{"compound": "Al11InSb12", "space_group": "Cm", "method": "PET-OMAD-S (machine-learned potential)", "remark": "doubtful: it relaxed to a cell whose proportions differ from the given one's by over 8%", "volume [Å³/atom]": 23.0}
{"compound": "KTlS", "space_group": "P2₁/m, no. 11", "method": "PBEsol", "volume [Å³/atom]": 30.6}
{"compound": "Hf₃Zr₂S₂Se₈", "space_group": "Cm, no. 8", "method": "r2SCAN+rVV10", "volume [Å³/atom]": 24.9}
{"compound": "Fe₃RuGa₂", "space_group": "P1, no. 1", "method": "PBEsol", "remark": "doubtful: it relaxed to a cell whose proportions differ from the given one's by over 8%", "volume [Å³/atom]": 12.4}
{"compound": "Ti₅Se₃S", "space_group": "Cm, no. 8", "method": "PBEsol", "volume [Å³/atom]": 17.1}
{"compound": "La₃ZnCd₂Ga₉", "space_group": "F222, no. 22", "method": "MACE-MPA-0 (machine-learned potential)", "volume [Å³/atom]": 21.3}
{"compound": "SrMoWS₆", "space_group": "C2, no. 5", "method": "PET-OMAD-S (machine-learned potential)", "volume [Å³/atom]": 23.0}
{"compound": "Ti₅Si", "space_group": "Cmmm, no. 65", "method": "PET-OMAD-S (machine-learned potential)", "volume [Å³/atom]": 15.6}
{"compound": "RuGeSi", "space_group": "P4/nmm, no. 129", "method": "BLYP", "volume [Å³/atom]": 16.7}
{"compound": "Ga₂Al₂TeSe₅", "space_group": "P1, no. 1", "method": "PET-OMat-S (machine-learned potential)", "volume [Å³/atom]": 27.1}
{"compound": "DyPtSb", "space_group": "F4̄3m, no. 216", "method": "r2SCAN", "volume [Å³/atom]": 23.9}
{"compound": "TaPd₃", "space_group": "Pmmn, no. 59", "method": "EAM (force field)", "volume [Å³/atom]": 15.8, "experiment": "TaPd3 (I4/mmm): volume 15.01 Å³/atom (diffraction)"}